Calculated properties

When cubic RuNbAs (space group #216) is calculated with PBEsol, the min. optical phonon freq. at Γ (imag. as negative) is 201.9 cm^-1, the one-third of the trace of the high-frequency dielectric tensor is 22.30, the κl,avg (300 K) is 36.53 W/m·K, the Tr(κL)/3 at 300 K with zero isotopic mass variance is 38.21 W/m·K, the long-wavelength index of refraction (isotropic average) is 4.723 and the ne − no is 0.000.
When unstrained ZnMoO4 (P2/c) is measured, the highest zone-centre phonon is 878 cm⁻¹ (powder, FT-Raman). We ran PBEsol on ZnMoO4 (space group P2/c) (-4.5% biaxial strain in the (100) plane) (remark: without LO-TO splitting) and found that its maximum zone-center phonon frequency (no LO-TO splitting) is 868 cm^-1.
We ran PBEsol on tetragonal Pb2ZnBeAs4 (space group #82) and found that its V/N is 25 A^3/atom.
When tetragonal Ru2MgGe2 (space group #139) is calculated with HSE06 (remark: without LO-TO splitting), the maximum zone-center phonon frequency (no LO-TO splitting) is 303 cm^-1.
We ran N12 on tetragonal Bi2CdCaCs2 (space group #115) and found that its min. optical phonon freq. at Γ (imag. as negative) is 40.88 cm^-1.
As measured, ZnS (phase not stated) has a band gap of 3.8 eV (n-type). When 15R-ZnS (+4.5% biaxial strain in the (0001) plane) is calculated with r²SCAN (remark: doubtful: a label or description may not fit the structure that was computed), the calculated band gap is 2.4 eV.
We ran PBEsol on rhombohedral YInSc2N4 (space group #160) (remark: without LO-TO splitting) and found that its maximum zone-center phonon frequency (no LO-TO splitting) is 606 cm^-1.
When Al0.75Ga0.25N (alloy, wurtzite, P63mc) is measured, the band gap is 5.25 eV (film, 300 K, deep-UV photoluminescence). When trigonal Al3GaN4 (space group #156) (at 5 GPa) is calculated with LDA, the calculated minimum direct band gap is 3.592 eV.
Experiment gives GaMn3 (I4/mmm) an ordered moment of 3 μB (powder, for Mn, neutron diffraction). We ran LDA on tetragonal GaMn3 and found that its D(E) averaged from about 0.2 eV below to about 0.2 eV above EF is 1.091 states/eV per atom, its Fermi-surface average of vF is 2.484 10⁵ m/s, its spin polarization around the Fermi energy is -28.19 % and its maximum site-projected spin moment is 1.929 Bohr magnetons.
Experimentally, unstrained CaTe (Fm-3m) has a volume of 31.93 Å³/atom (diffraction). When B1 CaTe (+4.5% biaxial strain in the (110) plane) is calculated with PBEsol, the V/N is 33 A^3/atom.
We ran LDA on trigonal AlSCl (space group #156) (+1.5% uniaxial strain along [1-100], other dimensions held) and found that its min. optical phonon freq. at Γ (imag. as negative) is 68.81 cm^-1.
When Cd4SSeTe2 (space group R3m) (+1% biaxial strain in the (0001) plane) is calculated with LDA, the strain energy is 1.534 meV per atom and the mean in-plane stress (negative in compression) is 0.831 GPa.